* Cr2O3 (space group R-3c): LAK elastic stiffness constant C33 358 GPa, elastic stiffness constant C44 152 GPa, elastic stiffness constant C66 117 GPa; vs expt.: C33 = 362 GPa (eskolaite, 298 K), C44 = 159 GPa (eskolaite, 298 K)
* ulexite (NaCaB5O6(OH)6·5H2O): RPBE elastic stiffness constant C33 38.6 GPa, elastic stiffness constant C44 12.1 GPa, elastic stiffness constant C66 10.0 GPa
* CsMnBr3 (space group P63/mmc): LAK elastic stiffness constant C33 43.6 GPa, elastic stiffness constant C44 2.6 GPa, elastic stiffness constant C66 10.4 GPa; vs expt.: C33 = 39.3 GPa (single crystal, 298 K, ultrasonic phase comparison), C44 = 2.9 GPa (single crystal, 298 K, ultrasonic phase comparison)
* filled skutterudite PrFe4P12: vdW-DF2 elastic stiffness constant C33 245 GPa, elastic stiffness constant C44 95.3 GPa, elastic stiffness constant C66 95.3 GPa
* powellite (CaMoO4): B3LYP elastic stiffness constant C33 116 GPa, elastic stiffness constant C44 32.7 GPa, elastic stiffness constant C66 39.7 GPa; vs expt.: C33 = 126.5 GPa (single crystal), C44 = 36.9 GPa (tetragonal 4/m, single crystal), C66 = 45.58 GPa (tetragonal, single crystal, 298 K)
* Cu (space group Fm-3m): revTPSS elastic stiffness constant C33 219 GPa, elastic stiffness constant C44 104 GPa, elastic stiffness constant C66 104 GPa; vs expt.: C44 = 75.8 GPa (fcc), C66 = 75.2 GPa (single crystal)
* zircon-type HoPO4: PBE0 elastic stiffness constant C33 391 GPa, elastic stiffness constant C44 79.2 GPa, elastic stiffness constant C66 20.1 GPa
* rhombohedral Bi2Se3: r²SCAN+rVV10 elastic stiffness constant C33 35.1 GPa, elastic stiffness constant C44 18.1 GPa, elastic stiffness constant C66 30.5 GPa
* β1-Ni3Si: PBE elastic stiffness constant C33 311 GPa, elastic stiffness constant C44 131 GPa, elastic stiffness constant C66 131 GPa
* xenotime-type LuPO4: HSE06 elastic stiffness constant C33 393 GPa, elastic stiffness constant C44 83.2 GPa, elastic stiffness constant C66 23.4 GPa; vs expt.: C33 = 382 GPa (Brillouin scattering), C44 = 84.6 GPa (Brillouin scattering), C66 = 21.7 GPa (Brillouin scattering)
* cubic InAs (space group F-43m): AM05 elastic stiffness constant C33 77.3 GPa, elastic stiffness constant C44 36.2 GPa, elastic stiffness constant C66 36.2 GPa; vs expt.: C44 = 39.59 GPa (zinc blende, 300 K)
* calcite-type CdCO3: HSE06 elastic stiffness constant C33 105 GPa, elastic stiffness constant C44 33.2 GPa, elastic stiffness constant C66 45.3 GPa
* Mg2Si (space group Fm-3m): HSEsol elastic stiffness constant C33 128 GPa, elastic stiffness constant C44 49.9 GPa, elastic stiffness constant C66 49.9 GPa; vs expt.: C44 = 46.4 GPa (sound velocities)
* PbBrF (space group P4/nmm): HSE06+D3 elastic stiffness constant C33 53.9 GPa, elastic stiffness constant C44 23.4 GPa, elastic stiffness constant C66 33.9 GPa
* BIBO (BiB3O6): r²SCAN+D3 elastic stiffness constant C33 138 GPa, elastic stiffness constant C44 19.2 GPa, elastic stiffness constant C66 76.5 GPa
* lakargiite (CaZrO3): revPBE elastic stiffness constant C33 242 GPa, elastic stiffness constant C44 78.2 GPa, elastic stiffness constant C66 85.4 GPa
* Bi2ZnB2O7 (space group Pba2): RPBE elastic stiffness constant C33 144 GPa, elastic stiffness constant C44 42.3 GPa, elastic stiffness constant C66 41.6 GPa
* Rb2CuCl4 (space group Cmce): r2SCAN elastic stiffness constant C33 29.0 GPa, elastic stiffness constant C44 13.7 GPa, elastic stiffness constant C66 5.2 GPa
* CuSe3Br (space group Pmna): PBE+D3 elastic stiffness constant C33 66.1 GPa, elastic stiffness constant C44 16.0 GPa, elastic stiffness constant C66 11.3 GPa
* Be3Al2Si6O18 beryl: vdW-DF-cx elastic stiffness constant C33 266 GPa, elastic stiffness constant C44 59.6 GPa, elastic stiffness constant C66 81.8 GPa; vs expt.: C33 = 265 GPa (beryl), C44 = 65.36 GPa (beryl, single crystal, 298 K), C66 = 91 GPa (beryl, single crystal, adiabatic)
* Cr3Si-type Mo3Si: r2SCAN elastic stiffness constant C33 498 GPa, elastic stiffness constant C44 121 GPa, elastic stiffness constant C66 121 GPa; vs expt.: C44 = 130 GPa (single crystal, nanoindentation)
* antifluorite Be2B (space group Fm-3m): HSEsol elastic stiffness constant C33 260 GPa, elastic stiffness constant C44 136 GPa, elastic stiffness constant C66 136 GPa
* YNi2B2C (space group I4/mmm): PBE0 elastic stiffness constant C33 256 GPa, elastic stiffness constant C44 70.3 GPa, elastic stiffness constant C66 132 GPa; vs expt.: C33 = 261 GPa (300 K, ultrasound), C44 = 64.4 GPa (300 K, ultrasound), C66 = 140 GPa (77 K, ultrasonic phase method)
* fluorite-type SrF2: PBEsol elastic stiffness constant C33 126 GPa, elastic stiffness constant C44 31.6 GPa, elastic stiffness constant C66 31.6 GPa; vs expt.: C44 = 31.28 GPa (fluorite, single crystal, 300 K, ultrasonic)
* B2 MgAg (space group Pm-3m): B3LYP elastic stiffness constant C33 82.5 GPa, elastic stiffness constant C44 45.4 GPa, elastic stiffness constant C66 45.4 GPa; vs expt.: C44 = 49.4 GPa (beta', single crystal, 200 K)
* CuInTe2 (space group I-42d): optB86b-vdW elastic stiffness constant C33 61.3 GPa, elastic stiffness constant C44 25.8 GPa, elastic stiffness constant C66 26.5 GPa
* Nb4AlC3 MAX phase: r2SCAN elastic stiffness constant C33 362 GPa, elastic stiffness constant C44 168 GPa, elastic stiffness constant C66 157 GPa
* YCu2 (space group Imma): LDA elastic stiffness constant C33 147 GPa, elastic stiffness constant C44 16.4 GPa, elastic stiffness constant C66 18.0 GPa
* rock-salt EuTe (space group Fm-3m): PBE+D3 elastic stiffness constant C33 109 GPa, elastic stiffness constant C44 15.3 GPa, elastic stiffness constant C66 15.3 GPa; vs expt.: C44 = 16.3 GPa (77.6 K)
* Bi2MnTe4 (space group R-3m): LDA elastic stiffness constant C33 55.9 GPa, elastic stiffness constant C44 32.6 GPa, elastic stiffness constant C66 25.5 GPa
* NaCl-type LaS: AM05 elastic stiffness constant C33 213 GPa, elastic stiffness constant C44 22.7 GPa, elastic stiffness constant C66 22.7 GPa
* B1 KI: r²SCAN0 elastic stiffness constant C33 29.9 GPa, elastic stiffness constant C44 4.0 GPa, elastic stiffness constant C66 4.0 GPa; vs expt.: C44 = 3.7 GPa (rocksalt)